{"compound": "Eu2Rh2Ge", "space_group": "Immm", "method": "DFT-PBE", "calculated band gap [eV]": 0.0}
{"compound": "orthorhombic CaMgAlF7", "space_group": "Imma", "method": "DFT-r2SCAN", "density [g/cm³]": 3.04, "cohesive energy [eV/atom]": 5.26}
{"compound": "trigonal dimagnesium silicate", "space_group": "P-3m1", "method": "DFT-r2SCAN", "calculated band gap [eV]": 5.6, "experiment": "Mg2SiO4 (forsterite, Pnma): band gap = 8.4 eV (single crystal)"}
{"compound": "tetragonal magnesium indium telluride", "space_group": "I-4", "method": "DD-r2SCANH with spin-orbit coupling", "calculated band gap [eV]": 2.0}
{"compound": "orthorhombic CoNi2Be4B3", "space_group": "Cmc2_1", "method": "DFT-PBE", "volume [Å³/atom]": 8}
{"compound": "orthorhombic dicobalt phosphide", "space_group": "Amm2", "method": "r2SCAN+rVV10", "volume [Å³/atom]": 11, "experiment": "Co2P (Pnma): volume = 10.92 Å³/atom (diffraction)"}
{"compound": "orthorhombic CrTiO3", "space_group": "Pnma", "method": "r2SCAN+U", "volume [Å³/atom]": 10}
{"compound": "rhombohedral MgAl2O3(TeO3)", "space_group": "R-3", "method": "r2SCAN+rVV10", "formation energy [eV/atom]": -2.6}